DFT results

Task: estimate the r2SCAN+rVV10 result for the (105) surface of PrCu2Sn2 (I4/mmm).
Answer: surface formation energy 1.0 J m-2

Task: estimate the r2SCAN result for tetragonal intermetallic Fe3Ir(211) (P4/mmm).
Answer: surface formation energy 2.7 J m-2

Task: estimate the r2SCAN result for NiRu2Al3 (Cmmm).
Answer: net magnetic moment μ 0.0 μB per atom

Q: What does r2SCAN+rVV10 give for CdI2-type silicon(IV) sulfide?
A: The atomic volume is 18 Å^3/atom.
Experimentally, SiS2 (I-42d) has a volume of 21.34 Å³/atom (diffraction).

Q: What does r2SCAN+U give for triclinic cobalt(II) metavanadate (remark: without LO-TO splitting)?
A: The highest phonon wavenumber at q = 0 (without LO–TO splitting) is 991 cm⁻¹.

Q: What does Boltzmann equation in r2SCAN give for monoclinic lead zirconium oxide (PbZrO4) (P2/c) (temperature: 300)?
A: The average κ_L at 300 K (BTE, r2SCAN) is 8.89 W/m-K, the κ_lat along the lowest-conductivity axis (T = 300 K, BTE, r²SCAN) is 6.84 W/m-K, the max/min LTC anisotropy at 300 K (DFT-r2SCAN + BTE) is 1.52, the r2SCAN Boltzmann-equation mean phonon linewidth relative to frequency at 300 K is 1.75 % and the fraction of the phonon thermal conductivity carried by interband tunneling at 300 K (r2SCAN BTE) is 4.14 %.

Task: estimate the r2SCAN result for orthorhombic samarium cobalt germanide (SmCoGe) (Pnma).
Answer: compression modulus 67 GPa

Q: What does r2SCAN give for orthorhombic intermetallic Y2Rh3Ga5(211) (Ibam)?
A: The surface formation energy is 1.5 J m-2.

Task: estimate the r2SCAN+rVV10 result for InS (P63/mmc) (temperature: 300, grain: 20).
Answer: r2SCAN BTE lattice thermal conductivity along c at 300 K 2.14 W/m-K

Task: estimate the HSE06 result for triclinic O7 Si2 V2 (P-1) (temperature: 300) (remark: without scattering by spins).
Answer: lattice thermal conductivity (LTC) along the highest-LTC direction, HSE06-BTE, 300 K 6.52 W/m-K, κ_L,avg (300 K, isotopically pure, BTE, HSE06) 6.38 W/m-K, κ_L along a at 300 K (HSE06, BTE) 6.37 W/m-K, HSE06-BTE κ_l ∥ b at 300 K 6.38 W/m-K and HSE06 κ_ph(300 K) along the crystallographic c axis from the Peierls–Boltzmann equation 6.29 W/m-K

Q: What does HSE06 give for tetragonal mercury aluminum sulfide (HgAl2S4) (I-4)?
A: The theoretical band gap is 3.1 eV.

Q: What does r2SCAN+rVV10 give for orthorhombic intermetallic BaRhPb(210) (Pnma)?
A: The vacuum work function is 3.0 eV.

Q: What does r2SCAN give for the (101) surface of Sr3Sn5 (Cmcm)?
A: The surface formation energy is 0.5 J m-2.

Task: estimate the r2SCAN+rVV10 result for Ga2PbTe (I-42d).
Answer: formation energy per atom -0.1 eV per atom

Task: estimate the r2SCAN+rVV10 result for orthorhombic S3 Sb1 Sc1 (Pnma) (temperature: 300).
Answer: maximum directional lattice thermal conductivity at 300 K from the Boltzmann transport equation with r2SCAN 5.31 W/m-K, mean κ_lat at 300 K with no phonon–isotope scattering (r2SCAN phonon BTE) 2.67 W/m-K, four-phonon scattering fraction for heat-carrying modes at 300 K from the Boltzmann transport equation with r2SCAN 9.8 %, thermal-conductivity-weighted median phonon mean free path at 300 K from r2SCAN BTE calculations 13.9 nm, lattice thermal conductivity κ_a at 300 K from r2SCAN BTE calculations 1.52 W/m-K and lattice thermal conductivity along the b axis at 300 K (BTE, r2SCAN) 5.31 W/m-K

Task: estimate the perturbation theory (r2SCAN) result for tetragonal Be1 Ge2 Mg1 P4 (I-4).
Answer: optical dielectric constant (AMSET input) 9.2